Relaxed structures from a DFT study of Au on Ge's site in GeSe (Pnma)

They can include metastable forms and reference structures, such as a clean host or a free molecule. Learned potentials proposed many of the starting structures, and made any amorphous part.

A periodic cell (AuGe23Se24, atomic moments summing to 0.7 μB), relaxed in r2SCAN+rVV10:
48
Lattice="0 -3.7969 -9.0978 0 -11.3908 0 -10.9665 0 -4.5489" pbc="T T T"
Au -9.612 -14.193 -12.266
Se -9.213 -8.51 -11.549
Se -9.318 -11.941 -11.369
Se -9.388 -5.068 -11.39
Ge -6.887 -4.744 -10.881
Ge -6.856 -12.213 -10.836
Ge -6.721 -8.489 -10.819
Ge -1.364 -12.352 -9.617
Ge -1.363 -8.583 -9.625
Se -7.242 -2.797 -9.242
Se -7.131 -10.344 -9.103
Se -7.067 -6.615 -9.127
Se -3.831 -12.41 -9.03
Se -3.827 -8.6 -9.033
Se -3.769 -4.799 -9.032
Ge -9.628 -10.361 -8.588
Ge -9.555 -6.671 -8.614
Ge -9.685 -2.826 -8.606
Ge -4.175 -6.708 -7.367
Ge -4.099 -2.929 -7.355
Ge -4.187 -10.517 -7.347
Se -9.275 -4.743 -6.963
Se -9.345 -12.294 -6.942
Se -1.7 -10.448 -6.759
Se -9.303 -8.505 -6.845
Se -1.696 -6.694 -6.751
Se -1.597 -2.865 -6.771
Ge -6.782 -4.663 -6.396
Ge -6.895 -12.213 -6.292
Ge -6.822 -8.565 -6.265
Ge -1.311 -12.33 -5.092
Ge -1.382 -8.568 -5.053
Ge -1.278 -4.797 -5.09
Se -7.048 -6.563 -4.69
Se -7.13 -2.788 -4.703
Se -7.311 -10.41 -4.622
Se -3.786 -12.393 -4.527
Se -3.854 -8.607 -4.493
Se -3.762 -4.772 -4.531
Ge -9.524 -6.547 -4.158
Ge -9.602 -2.907 -4.151
Ge -4.215 -6.679 -2.866
Ge -4.135 -2.904 -2.851
Ge -4.173 -10.523 -2.812
Se -1.692 -10.458 -2.212
Se -1.733 -6.677 -2.203
Se -1.664 -2.882 -2.213
Ge -1.288 -0.972 -0.548

A periodic cell (AuGe47Se48, atomic moments summing to 0.7 μB), relaxed in r2SCAN+rVV10:
96
Lattice="-10.9665 0 9.0978 10.9665 0 9.0978 0 11.3908 9.0978" pbc="T T T"
Se -1.562 0.962 2.272
Ge -1.336 2.866 3.987
Se 3.851 0.97 4.455
Ge 1.371 0.97 5.037
Ge 1.399 4.803 5.077
Ge -4.105 0.96 6.264
Se 1.636 2.87 6.742
Se -1.603 0.966 6.843
Se -1.603 4.75 6.847
Se 1.65 6.686 6.803
Ge 4.147 2.856 7.299
Ge -1.352 2.858 8.555
Ge -1.347 6.651 8.552
Se -7.135 0.964 9.029
Se 3.887 0.964 9.007
Se 3.901 4.739 9.024
Se -3.86 2.848 9.127
Se 7.132 2.859 9.11
Se -3.857 6.649 9.113
Ge 1.389 0.965 9.598
Ge 1.399 4.7 9.6
Ge 1.374 8.44 9.613
Au -9.347 0.959 10.371
Ge -4.109 0.962 10.846
Ge 6.887 0.965 10.822
Ge -4.124 4.752 10.821
Ge 6.837 4.757 10.81
Ge -4.133 8.551 10.813
Se 1.653 2.832 11.319
Se 1.643 6.558 11.316
Se -1.602 0.956 11.403
Se -9.402 3.18 11.433
Se -1.615 4.749 11.395
Se -1.629 8.544 11.381
Se 1.576 10.137 11.444
Ge 4.151 2.844 11.923
Ge -6.894 2.952 11.901
Ge 4.151 6.613 11.926
Ge -6.816 6.715 11.913
Ge 4.087 10.373 11.917
Ge -1.355 2.858 13.106
Ge -1.343 6.654 13.09
Ge -1.331 10.443 13.081
Se 3.873 0.961 13.636
Se 3.859 4.726 13.629
Se -7.06 4.829 13.645
Se -7.096 8.596 13.62
Se -3.842 10.461 13.648
Se -3.86 2.863 13.671
Se 7.118 2.853 13.657
Se 7.118 6.649 13.675
Se -3.846 6.662 13.679
Se 3.904 8.497 13.66
Ge 1.364 0.958 14.201
Ge 1.344 4.73 14.212
Ge 1.386 8.525 14.184
Ge -4.112 0.964 15.379
Ge 6.859 4.747 15.373
Ge -4.097 4.759 15.384
Ge -4.117 8.573 15.364
Ge 6.859 8.555 15.379
Se 1.621 10.46 15.849
Se -1.608 0.961 15.939
Se 1.623 2.838 15.915
Se -1.59 4.763 15.942
Se 1.625 6.632 15.912
Se -1.616 8.569 15.948
Se 9.37 8.551 15.946
Ge 4.141 6.642 16.437
Ge -6.804 6.672 16.45
Ge 4.134 10.467 16.387
Ge 4.114 2.84 16.482
Ge -6.849 10.472 16.482
Ge -1.322 2.863 17.649
Ge -1.349 6.668 17.65
Ge -1.346 10.462 17.651
Ge 9.633 10.45 17.657
Se 3.896 8.58 18.105
Se 3.889 4.758 18.162
Se -3.86 6.663 18.208
Se -7.076 8.56 18.171
Se -3.854 10.466 18.225
Se 7.123 10.456 18.216
Ge 1.371 4.876 18.698
Ge 1.399 8.625 18.693
Ge -4.124 8.562 19.917
Se 1.64 6.76 20.401
Se 1.656 10.488 20.416
Se -1.622 4.771 20.48
Se -1.615 8.558 20.489
Ge 4.157 10.48 21.014
Ge -1.346 6.657 22.19
Ge -1.353 10.447 22.203
Se -3.859 10.453 22.769
Ge 1.361 8.589 23.304
Se 1.626 10.472 25.017

A periodic cell (AuGe23Se24, atomic moments summing to 0.7 μB), relaxed in r2SCAN+rVV10 with forces of up to 0.12 eV/Å left:
48
Lattice="0 -3.7969 -9.0978 0 -11.3908 0 -10.9665 0 -4.5489" pbc="T T T"
Au -9.41 -14.235 -12.45
Se -9.209 -8.54 -11.522
Se -9.289 -12.028 -11.394
Se -9.388 -5.046 -11.387
Ge -6.829 -12.233 -10.803
Ge -6.726 -8.499 -10.794
Ge -6.889 -4.785 -10.828
Ge -1.329 -12.387 -9.61
Ge -1.33 -8.581 -9.619
Ge -1.312 -4.776 -9.611
Se -7.232 -2.82 -9.198
Se -7.119 -10.366 -9.078
Se -3.805 -8.612 -9.056
Se -7.091 -6.641 -9.093
Se -3.807 -12.414 -9.048
Se -3.797 -4.814 -9.047
Ge -9.614 -10.402 -8.578
Ge -9.591 -6.685 -8.587
Ge -9.688 -2.831 -8.606
Ge -4.143 -10.521 -7.367
Ge -4.161 -6.731 -7.379
Ge -4.125 -2.928 -7.368
Se -9.305 -4.748 -6.957
Se -9.327 -12.316 -6.921
Se -1.668 -10.472 -6.758
Se -9.323 -8.544 -6.842
Se -1.687 -6.701 -6.751
Se -1.645 -2.881 -6.771
Ge -6.815 -4.688 -6.366
Ge -6.865 -12.284 -6.341
Ge -6.82 -8.537 -6.323
Ge -1.32 -12.366 -5.09
Ge -1.335 -8.582 -5.066
Ge -1.304 -4.788 -5.095
Se -7.151 -10.43 -4.716
Se -7.075 -6.602 -4.674
Se -7.136 -2.8 -4.683
Se -3.796 -12.404 -4.526
Se -3.811 -8.613 -4.502
Se -3.777 -4.805 -4.513
Ge -9.546 -6.582 -4.113
Ge -9.609 -2.92 -4.106
Ge -4.17 -10.522 -2.827
Ge -4.157 -6.714 -2.841
Ge -4.134 -2.919 -2.849
Se -1.692 -10.488 -2.197
Se -1.683 -6.69 -2.191
Se -1.665 -2.883 -2.198

A periodic cell (AuGe47Se48, atomic moments summing to 0.7 μB), relaxed in r2SCAN+rVV10:
96
Lattice="-10.9665 0 9.0978 10.9665 0 9.0978 0 11.3908 9.0978" pbc="T T T"
Se -1.583 0.952 2.293
Ge -1.345 2.855 4.003
Se 3.844 0.966 4.466
Ge 1.364 0.965 5.047
Ge 1.399 4.793 5.082
Ge -4.11 0.95 6.279
Se 1.635 2.863 6.751
Se 1.643 6.677 6.805
Se -1.605 0.956 6.851
Se -1.607 4.744 6.858
Ge 4.143 2.851 7.315
Ge -1.346 2.849 8.56
Ge -1.345 6.641 8.567
Se -7.084 0.966 8.985
Se 3.879 0.959 9.02
Se 3.89 4.739 9.032
Se -3.851 2.84 9.137
Se 7.12 2.85 9.132
Se -3.856 6.636 9.129
Ge 1.378 0.962 9.607
Ge 1.387 4.704 9.611
Ge 1.368 8.454 9.617
Au -9.279 0.956 10.334
Ge -4.121 0.95 10.847
Ge 6.875 0.95 10.844
Ge -4.128 4.738 10.836
Ge 6.833 4.752 10.828
Ge -4.134 8.539 10.827
Se 1.647 2.831 11.326
Se 1.643 6.568 11.318
Se -1.612 0.948 11.416
Se -9.406 3.157 11.43
Se -1.619 4.738 11.41
Se -1.631 8.534 11.398
Se 1.566 10.157 11.445
Ge 4.148 2.847 11.921
Ge -6.9 2.946 11.909
Ge 4.149 6.619 11.926
Ge -6.82 6.705 11.913
Ge 4.077 10.378 11.918
Ge -1.358 2.846 13.12
Ge -1.345 6.642 13.105
Ge -1.336 10.435 13.096
Se 3.864 0.959 13.632
Se 3.856 4.73 13.626
Se -7.105 8.586 13.616
Se 7.11 2.847 13.672
Se -3.861 2.851 13.687
Se -7.064 4.821 13.65
Se -3.849 6.645 13.696
Se 7.117 6.643 13.69
Se 3.91 8.502 13.661
Se -3.849 10.447 13.667
Ge 1.358 0.958 14.196
Ge 1.344 4.73 14.212
Ge 1.397 8.522 14.184
Ge -4.117 0.953 15.395
Ge -4.103 4.744 15.401
Ge 6.853 4.737 15.391
Ge 6.857 8.546 15.393
Ge -4.124 8.556 15.379
Se 1.626 2.836 15.912
Se 1.627 6.63 15.912
Se 1.624 10.455 15.853
Se -1.614 0.951 15.965
Se -1.596 4.753 15.964
Se 9.366 8.54 15.962
Se -1.621 8.555 15.959
Ge 4.141 6.643 16.446
Ge 4.135 10.462 16.404
Ge 4.124 2.853 16.451
Ge -6.811 6.671 16.457
Ge -6.844 10.463 16.45
Ge -1.336 2.855 17.677
Ge -1.35 6.659 17.665
Ge 9.631 10.437 17.677
Ge -1.343 10.451 17.657
Se 3.891 8.573 18.12
Se 3.888 4.748 18.16
Se -3.861 6.657 18.225
Se -7.08 8.57 18.165
Se 7.119 10.445 18.233
Se -3.849 10.454 18.231
Ge 1.37 4.856 18.699
Ge 1.389 8.615 18.701
Ge -4.128 8.555 19.928
Se 1.64 6.745 20.402
Se 1.65 10.482 20.423
Se -1.626 4.758 20.494
Se -1.621 8.55 20.505
Ge 4.152 10.473 21.012
Ge -1.347 6.646 22.201
Ge -1.355 10.441 22.216
Se -3.858 10.447 22.785
Ge 1.352 8.576 23.303
Se 1.626 10.47 25.009

A periodic cell (AuGe23Se24, atomic moments summing to 0.7 μB), relaxed in r2SCAN+rVV10 with forces of up to 0.12 eV/Å left:
48
Lattice="0 -3.7969 -9.0978 0 -11.3908 0 -10.9665 0 -4.5489" pbc="T T T"
Ge -9.715 -10.409 -13.005
Ge -9.742 -6.604 -12.967
Au -10.478 -14.249 -12.733
Se -9.291 -8.514 -11.382
Se -9.402 -12.168 -11.259
Se -9.353 -4.874 -11.212
Ge -6.912 -12.283 -10.893
Ge -6.861 -4.684 -10.9
Ge -6.753 -8.474 -10.8
Se -7.113 -2.798 -9.195
Se -7.062 -10.388 -9.13
Se -7.019 -6.597 -9.1
Se -3.574 -12.363 -9.021
Se -3.695 -8.553 -8.997
Se -3.468 -4.756 -9.026
Ge -9.563 -10.384 -8.747
Ge -9.525 -6.587 -8.744
Ge -9.587 -2.849 -8.711
Ge -4.117 -10.492 -7.364
Ge -4.077 -6.627 -7.372
Ge -4.087 -2.896 -7.444
Se -9.366 -12.318 -7.059
Se -9.356 -8.488 -6.996
Se -9.308 -4.719 -7.005
Se -1.696 -10.403 -6.614
Se -1.671 -6.655 -6.619
Se -1.678 -2.832 -6.612
Ge -6.901 -4.686 -6.274
Ge -7.05 -12.159 -6.11
Ge -7.036 -8.607 -6.128
Ge -1.368 -12.275 -4.944
Ge -1.444 -8.527 -4.888
Ge -1.336 -4.784 -4.924
Se -7.271 -6.581 -4.584
Se -7.308 -2.792 -4.596
Se -7.9 -10.41 -4.505
Se -3.853 -12.375 -4.432
Se -3.937 -8.551 -4.421
Se -3.812 -4.745 -4.403
Ge -4.143 -10.485 -2.719
Ge -4.153 -6.669 -2.715
Ge -4.06 -2.857 -2.693
Se -1.612 -10.402 -2.329
Se -1.625 -6.629 -2.195
Se -1.531 -2.844 -2.192
Ge -0.939 -0.818 -0.665
Ge -1.065 -8.594 -0.596
Ge -1.21 -4.745 -0.502

A periodic cell (AuGe23Se24, charge +1), relaxed in r2SCAN+rVV10 with forces of up to 0.13 eV/Å left:
48
Lattice="0 -3.7969 -9.0978 0 -11.3908 0 -10.9665 0 -4.5489" pbc="T T T"
Au -9.721 -14.197 -12.359
Se -9.201 -8.513 -11.552
Se -9.266 -11.945 -11.433
Se -9.371 -5.065 -11.392
Ge -6.8 -12.204 -10.839
Ge -6.702 -8.479 -10.81
Ge -6.85 -4.733 -10.844
Ge -1.344 -12.357 -9.651
Ge -1.352 -8.608 -9.649
Se -7.257 -2.767 -9.239
Se -3.815 -12.422 -9.055
Se -7.143 -10.349 -9.115
Se -3.816 -8.62 -9.058
Se -7.076 -6.61 -9.106
Se -3.76 -4.818 -9.049
Ge -9.639 -10.357 -8.586
Ge -9.564 -6.649 -8.622
Ge -9.715 -2.805 -8.618
Ge -4.171 -10.531 -7.36
Ge -4.144 -6.734 -7.381
Ge -3.989 -2.941 -7.396
Se -9.281 -4.713 -6.988
Se -9.353 -12.285 -6.937
Se -9.339 -8.495 -6.856
Se -1.68 -10.452 -6.793
Se -1.673 -6.716 -6.779
Se -1.437 -2.865 -6.827
Ge -6.787 -4.623 -6.432
Ge -6.952 -12.197 -6.215
Ge -6.882 -8.572 -6.218
Ge -1.236 -12.306 -5.122
Ge -1.354 -8.58 -5.079
Ge -1.206 -4.827 -5.124
Se -7.041 -6.534 -4.71
Se -7.13 -2.789 -4.692
Se -3.726 -12.412 -4.576
Se -3.71 -4.776 -4.591
Se -7.427 -10.402 -4.528
Se -3.839 -8.633 -4.53
Ge -9.527 -6.525 -4.184
Ge -9.62 -2.912 -4.143
Ge -4.213 -6.686 -2.931
Ge -4.113 -2.921 -2.913
Ge -4.127 -10.545 -2.845
Se -1.666 -10.48 -2.222
Se -1.742 -6.691 -2.228
Se -1.663 -2.9 -2.228
Ge -1.273 -0.998 -0.567

A periodic cell (AuGe47Se48, charge +1), relaxed in r2SCAN+rVV10:
96
Lattice="-10.9665 0 9.0978 10.9665 0 9.0978 0 11.3908 9.0978" pbc="T T T"
Se -1.645 0.92 2.372
Ge -1.382 2.837 4.051
Se 3.847 1.023 4.434
Ge 1.362 1.023 5.024
Ge 1.396 4.82 5.048
Ge -4.142 0.956 6.294
Se 1.618 2.92 6.742
Se 1.612 6.69 6.782
Se -1.64 0.962 6.862
Se -1.617 4.76 6.864
Ge 4.109 2.917 7.313
Ge -1.395 2.86 8.561
Ge -1.353 6.652 8.579
Se 3.882 1.009 9.005
Se 3.867 4.792 9.049
Se -7.426 1.078 9.092
Se -3.908 2.854 9.142
Se -3.867 6.661 9.115
Se 7.241 2.814 9.225
Ge 1.381 1 9.583
Ge 1.359 4.783 9.635
Ge 1.275 8.635 9.77
Ge -4.166 4.775 10.827
Ge -4.147 8.527 10.84
Ge 6.846 0.91 10.91
Ge -4.121 0.96 10.879
Ge 6.854 4.756 10.858
Se 1.623 2.87 11.312
Se -1.608 0.968 11.373
Se -9.504 3.043 11.398
Se -1.641 4.757 11.377
Se 1.637 6.63 11.378
Se -1.638 8.542 11.429
Se 1.54 10.483 11.405
Ge -6.965 2.909 11.809
Ge 3.99 10.501 11.812
Ge 4.115 2.88 11.886
Ge -6.812 6.735 11.907
Ge 4.149 6.667 11.918
Ge -1.334 2.864 13.077
Ge -1.311 6.633 13.085
Ge -1.353 10.425 13.162
Se 3.868 0.951 13.571
Se -7.086 4.799 13.567
Se 3.846 4.752 13.622
Se -7.09 8.605 13.63
Se 3.924 8.588 13.582
Se -3.846 2.87 13.664
Se 7.079 2.864 13.689
Se 7.156 6.655 13.683
Se -3.867 10.42 13.716
Se -3.805 6.611 13.773
Ge 1.411 8.677 13.999
Ge 1.371 0.888 14.086
Ge 1.34 4.9 14.123
Ge -4.191 0.96 15.321
Ge -4.08 4.697 15.436
Ge 6.856 4.771 15.398
Ge -4.139 8.528 15.439
Ge 6.854 8.563 15.364
Se 1.726 2.799 15.74
Se 1.607 6.726 15.809
Se 1.628 10.505 15.79
Se -1.666 0.917 15.94
Se -1.53 4.696 16.046
Se -1.646 8.536 16.007
Se 9.348 8.56 15.98
Ge 4.105 6.694 16.382
Ge 4.13 10.507 16.38
Ge 4.281 2.878 16.539
Ge -6.859 6.731 16.482
Ge -6.92 10.551 16.551
Ge -1.323 2.743 17.576
Ge -1.35 6.667 17.74
Ge 9.604 10.424 17.703
Ge -1.389 10.458 17.676
Au 1.14 2.091 18.142
Se 3.867 8.605 18.076
Se 3.87 4.835 18.154
Se -3.87 6.636 18.231
Se -7.172 8.61 18.198
Se -3.904 10.468 18.245
Se 7.101 10.44 18.267
Ge 1.378 8.644 18.68
Ge 1.37 4.96 18.778
Ge -4.176 8.55 19.926
Se 1.666 10.506 20.38
Se -1.624 4.744 20.505
Se 1.649 6.827 20.458
Se -1.649 8.554 20.467
Ge 4.173 10.463 20.984
Ge -1.308 6.666 22.178
Ge -1.314 10.451 22.157
Se -3.823 10.457 22.751
Ge 1.368 8.571 23.275
Se 1.589 10.476 24.965

A periodic cell (AuGe47Se48, charge +1), relaxed in r2SCAN+rVV10:
96
Lattice="-10.9665 0 9.0978 10.9665 0 9.0978 0 11.3908 9.0978" pbc="T T T"
Se -1.425 0.953 2.292
Ge -1.28 2.895 4.017
Se 3.844 0.979 4.453
Ge 1.364 0.979 5.066
Ge 1.416 4.807 5.08
Ge -4.088 0.947 6.276
Se 1.648 2.884 6.753
Se 1.667 6.69 6.79
Se -1.603 0.958 6.885
Se -1.613 4.736 6.881
Ge 4.158 2.864 7.311
Ge -1.365 2.851 8.593
Ge -1.343 6.638 8.573
Se 3.887 0.971 9.012
Se 3.908 4.751 9.029
Se 7.13 2.846 9.126
Se -3.845 6.637 9.142
Se -7.378 0.973 9.187
Se -3.87 2.826 9.18
Ge 1.389 0.98 9.607
Ge 1.407 4.715 9.604
Ge 1.367 8.432 9.618
Au -9.628 0.972 10.472
Ge 6.977 0.948 10.814
Ge 6.836 4.747 10.834
Ge -4.13 8.541 10.833
Ge -4.086 0.946 10.907
Ge -4.127 4.743 10.858
Se 1.666 2.853 11.321
Se 1.658 6.569 11.328
Se -1.586 0.943 11.442
Se -9.379 3.225 11.441
Se -1.619 4.732 11.42
Se -1.625 8.522 11.4
Se 1.603 10.12 11.457
Ge 4.158 2.849 11.929
Ge -6.853 2.952 11.91
Ge 4.172 6.617 11.945
Ge -6.795 6.736 11.929
Ge 4.127 10.396 11.921
Ge -1.353 2.853 13.142
Ge -1.333 6.634 13.11
Ge -1.261 10.393 13.103
Se 3.854 0.978 13.647
Se 3.865 4.721 13.643
Se -7.049 4.837 13.646
Se -7.074 8.63 13.63
Se -3.784 10.468 13.649
Se 7.164 2.822 13.659
Se -3.862 2.86 13.689
Se 7.115 6.621 13.701
Se -3.841 6.663 13.697
Se 3.911 8.511 13.661
Ge 1.341 0.968 14.194
Ge 1.347 4.75 14.203
Ge 1.395 8.536 14.189
Ge -4.135 0.952 15.39
Ge 6.859 4.706 15.385
Ge -4.102 4.758 15.398
Ge 6.845 8.53 15.397
Ge -4.105 8.581 15.363
Se -1.627 0.952 15.947
Se 1.594 2.857 15.91
Se 1.635 6.643 15.908
Se 1.629 10.464 15.861
Se -1.596 4.77 15.953
Se 9.357 8.527 15.957
Se -1.621 8.567 15.973
Ge -6.781 6.675 16.445
Ge 4.152 6.661 16.43
Ge 4.139 10.477 16.391
Ge 4.038 2.802 16.592
Ge -6.94 10.529 16.577
Ge -1.33 2.861 17.642
Ge 9.649 10.433 17.639
Ge -1.355 6.664 17.672
Ge -1.355 10.452 17.687
Se 3.901 8.587 18.106
Se 3.885 4.78 18.169
Se -3.86 6.653 18.231
Se -7.084 8.556 18.175
Se 7.144 10.45 18.233
Se -3.862 10.464 18.269
Ge 1.365 4.908 18.692
Ge 1.4 8.633 18.699
Ge -4.123 8.547 19.945
Se 1.656 6.771 20.411
Se 1.672 10.495 20.416
Se -1.619 4.767 20.498
Se -1.616 8.546 20.517
Ge 4.166 10.513 21.02
Ge -1.343 6.647 22.212
Ge -1.352 10.427 22.237
Se -3.859 10.434 22.793
Ge 1.379 8.576 23.281
Se 1.581 10.467 25.005

A periodic cell (AuGe23Se24, charge +2, net moment 1 μB), relaxed in HSE06:
48
Lattice="0 -3.7969 -9.0978 0 -11.3908 0 -10.9665 0 -4.5489" pbc="T T T"
Ge -9.725 -10.367 -12.995
Ge -9.779 -6.615 -13.012
Au -10.389 -14.141 -12.679
Se -9.294 -8.466 -11.358
Se -9.447 -4.807 -11.288
Se -9.335 -12.07 -11.208
Ge -6.929 -4.575 -11.018
Ge -6.839 -12.21 -10.929
Ge -6.758 -8.408 -10.924
Ge -1.215 -8.614 -9.597
Se -6.991 -6.491 -9.261
Se -7.099 -2.74 -9.26
Se -6.967 -10.297 -9.196
Se -3.686 -8.65 -9.059
Se -3.597 -4.846 -9.068
Se -3.544 -12.456 -9.033
Ge -9.421 -10.356 -8.773
Ge -9.446 -6.537 -8.759
Ge -9.549 -2.792 -8.705
Ge -4.091 -2.973 -7.472
Ge -4.111 -10.562 -7.408
Ge -4.155 -6.75 -7.442
Se -9.345 -12.249 -7.076
Se -9.294 -8.441 -7.082
Se -9.258 -4.68 -7.025
Se -1.681 -10.485 -6.699
Se -1.722 -6.724 -6.707
Se -1.655 -2.901 -6.669
Ge -6.848 -4.651 -6.276
Ge -7.045 -12.121 -6.094
Ge -6.99 -8.572 -6.102
Ge -1.301 -12.339 -5.01
Ge -1.345 -8.593 -5.026
Ge -1.247 -4.865 -5.025
Se -7.286 -6.538 -4.593
Se -7.333 -2.752 -4.607
Se -3.763 -12.474 -4.504
Se -7.906 -10.338 -4.49
Se -3.808 -8.642 -4.463
Se -3.703 -4.844 -4.432
Ge -4.127 -10.581 -2.82
Ge -4.082 -6.774 -2.767
Ge -4.067 -2.953 -2.783
Se -1.635 -10.54 -2.343
Se -1.582 -2.944 -2.212
Se -1.586 -6.76 -2.139
Ge -1.121 -8.766 -0.652
Ge -1.125 -0.981 -0.654

A periodic cell (AuGe23Se24, charge +1), relaxed in HSE06:
48
Lattice="0 -3.7969 -9.0978 0 -11.3908 0 -10.9665 0 -4.5489" pbc="T T T"
Ge -9.681 -10.225 -12.953
Ge -9.762 -6.556 -12.866
Se -9.477 -12.152 -11.316
Se -9.162 -8.432 -11.268
Se -9.308 -4.764 -11.184
Ge -6.927 -12.298 -10.944
Ge -6.643 -8.446 -10.767
Ge -6.817 -4.666 -10.814
Ge -1.289 -8.586 -9.592
Ge -1.286 -4.833 -9.619
Se -6.96 -10.415 -9.16
Se -7.09 -2.727 -9.167
Se -6.901 -6.549 -9.059
Se -3.753 -8.646 -9.027
Se -3.733 -4.866 -9.008
Se -3.646 -12.476 -8.944
Ge -9.403 -6.426 -8.913
Ge -9.434 -10.433 -8.837
Ge -9.578 -2.76 -8.715
Ge -4.065 -10.53 -7.325
Ge -4.089 -6.768 -7.335
Ge -4.08 -3.02 -7.289
Se -9.416 -12.223 -7.06
Se -9.387 -8.552 -7.125
Se -9.328 -4.677 -7.078
Se -1.626 -10.519 -6.72
Se -1.624 -6.731 -6.702
Se -1.651 -2.96 -6.668
Ge -6.899 -8.492 -6.253
Ge -6.92 -4.626 -6.275
Ge -7.056 -12.163 -6.237
Ge -1.37 -12.425 -5.025
Ge -1.331 -8.63 -5.019
Ge -1.33 -4.837 -4.999
Se -7.615 -10.266 -4.567
Au -9.934 -9.282 -4.633
Se -7.263 -6.536 -4.63
Se -7.359 -2.695 -4.623
Se -3.861 -12.449 -4.523
Se -3.821 -8.641 -4.508
Se -3.794 -4.868 -4.434
Ge -4.214 -10.548 -2.851
Ge -4.118 -6.789 -2.781
Ge -4.124 -2.934 -2.792
Se -1.74 -10.548 -2.242
Se -1.605 -6.76 -2.165
Se -1.645 -2.919 -2.194
Ge -1.359 -8.696 -0.68

A periodic cell (AuGe23Se24, net moment 1 μB), relaxed in HSE06:
48
Lattice="0 -3.7969 -9.0978 0 -11.3908 0 -10.9665 0 -4.5489" pbc="T T T"
Au -9.46 -14.241 -12.264
Se -9.182 -8.554 -11.534
Se -9.343 -5.105 -11.355
Se -9.265 -11.99 -11.343
Ge -6.815 -12.246 -10.803
Ge -6.717 -8.529 -10.799
Ge -6.852 -4.803 -10.837
Ge -1.311 -12.38 -9.621
Ge -1.305 -8.6 -9.623
Ge -1.283 -4.798 -9.626
Se -7.202 -2.84 -9.217
Se -7.093 -10.38 -9.078
Se -7.04 -6.663 -9.097
Se -3.774 -12.423 -9.037
Se -3.767 -8.622 -9.038
Se -3.752 -4.828 -9.026
Ge -9.521 -6.7 -8.579
Ge -9.628 -2.865 -8.58
Ge -9.573 -10.41 -8.547
Ge -4.136 -10.532 -7.359
Ge -4.138 -6.742 -7.366
Ge -4.082 -2.935 -7.363
Se -9.266 -12.346 -6.925
Se -9.221 -4.774 -6.935
Se -9.241 -8.543 -6.834
Se -1.672 -10.477 -6.739
Se -1.679 -6.708 -6.731
Se -1.612 -2.889 -6.743
Ge -6.825 -12.281 -6.277
Ge -6.742 -4.715 -6.348
Ge -6.762 -8.586 -6.249
Ge -1.296 -12.363 -5.073
Ge -1.277 -4.808 -5.073
Ge -1.339 -8.591 -5.047
Se -7.094 -2.831 -4.668
Se -7.201 -10.452 -4.628
Se -7.016 -6.615 -4.649
Se -3.759 -12.41 -4.502
Se -3.8 -8.622 -4.474
Se -3.742 -4.806 -4.503
Ge -9.493 -6.601 -4.132
Ge -9.568 -2.937 -4.123
Ge -4.129 -10.533 -2.799
Ge -4.146 -6.71 -2.832
Ge -4.098 -2.925 -2.831
Se -1.656 -10.493 -2.199
Se -1.675 -6.696 -2.197
Se -1.632 -2.901 -2.201

A periodic cell (AuGe23Se24, charge -1), relaxed in HSE06 with forces of up to 0.10 eV/Å left:
48
Lattice="0 -3.7969 -9.0978 0 -11.3908 0 -10.9665 0 -4.5489" pbc="T T T"
Au -8.831 -14.266 -12.655
Se -9.263 -8.5 -11.483
Se -9.406 -12.133 -11.321
Se -9.527 -4.869 -11.328
Ge -7.029 -4.742 -10.889
Ge -6.968 -12.217 -10.831
Ge -6.803 -8.467 -10.8
Ge -1.335 -12.396 -9.639
Ge -1.316 -8.563 -9.622
Ge -1.359 -4.772 -9.628
Se -7.226 -2.814 -9.215
Se -3.802 -12.4 -9.074
Se -7.139 -10.337 -9.084
Se -3.798 -8.604 -9.077
Se -7.102 -6.584 -9.125
Se -3.827 -4.803 -9.095
Ge -9.622 -10.401 -8.606
Ge -9.599 -6.626 -8.583
Ge -9.65 -2.811 -8.578
Ge -4.149 -10.516 -7.405
Ge -4.184 -6.714 -7.415
Ge -4.172 -2.918 -7.404
Se -9.27 -12.294 -6.93
Se -9.341 -8.506 -6.891
Se -9.299 -4.717 -6.913
Se -1.686 -10.473 -6.777
Se -1.702 -6.678 -6.775
Se -1.707 -2.893 -6.787
Ge -6.781 -12.349 -6.475
Ge -6.836 -8.395 -6.468
Ge -6.85 -4.666 -6.24
Ge -1.312 -12.394 -5.122
Ge -1.294 -8.57 -5.11
Ge -1.319 -4.77 -5.118
Se -6.793 -10.375 -4.94
Se -7.145 -6.616 -4.625
Se -7.194 -2.724 -4.629
Se -3.778 -12.425 -4.549
Se -3.742 -8.58 -4.516
Se -3.795 -4.817 -4.503
Ge -9.603 -6.629 -4.017
Ge -9.662 -2.81 -4.025
Ge -4.188 -10.519 -2.903
Ge -4.122 -6.719 -2.826
Ge -4.13 -2.917 -2.849
Se -1.708 -10.488 -2.23
Se -1.658 -6.679 -2.189
Se -1.665 -2.88 -2.205
